First-principles data

r2SCAN+U+rVV10 run on tetragonal NaMnF4 (space group I-42m, tetragonal) finished: volume per atom = 12.0 Å3/atom [expt.: NaMnF4 (P21/c): volume = 12.78 Å³/atom (diffraction)]
r2SCAN+U run on monoclinic NiMnCrO4 (space group C2/c, monoclinic) finished: maximum atomic magnetic moment μ_max = 3.36 μB, spontaneous magnetization = 0.79 T, energy of the lowest non-ferromagnetic order relative to the ferromagnetic state = -51 meV per magnetic atom
r2SCAN run on hexagonal Cs2OsO4 (space group P6_3/mcm, hexagonal) finished: enthalpy of formation = -1.54 eV atom⁻¹
r2SCAN run on orthorhombic RbCuThS3 (space group Pnma, orthorhombic) finished: enthalpy of formation = -1.64 eV atom⁻¹
r2SCAN+rVV10 run on tetragonal Ba4Co2S4I5 (space group I4/m, tetragonal) (remark: the magnetic order is undecided) finished: maximum atomic magnetic moment μ_max = 2.17 μB, spontaneous magnetization = 0.02 T
r2SCAN run on Y13Ni6 (space group Im-3) finished: maximum atomic magnetic moment μ_max = 0.73 μB, spontaneous magnetization = 0.05 T, absolute DOS spin polarization at E_F = 43 %, energy of the lowest non-ferromagnetic order relative to the ferromagnetic state = 33 meV per magnetic atom
r2SCAN run on monoclinic EuBeTaO5 (space group C2/c, monoclinic) (remark: the magnetic order is undecided) finished: total magnetic moment per atom = 0.75 Bohr magnetons per atom
r2SCAN+U run on tetragonal vanadyl molybdate (VMoO5) (space group P4/n, tetragonal) finished: volume per atom = 13.1 Å3/atom [expt.: volume = 13.30 Å³/atom (diffraction)]
r2SCAN run on Ca2CoNi3 (space group R-3m) finished: total magnetic moment per atom = 0.35 Bohr magnetons per atom
r2SCAN run on orthorhombic URhSi (space group Pnma, orthorhombic) finished: enthalpy of formation = -0.80 eV atom⁻¹
PBE run on Ba2MgAs2 (space group Cmc21) finished: enthalpy of formation = -1.07 eV atom⁻¹
r2SCAN+U run on monoclinic Ba2Co2O5 (space group C2/c, monoclinic) finished: maximum atomic magnetic moment μ_max = 2.80 μB, spontaneous magnetization = 0.00 T, energy of the lowest non-ferromagnetic order relative to the ferromagnetic state = -229 meV per magnetic atom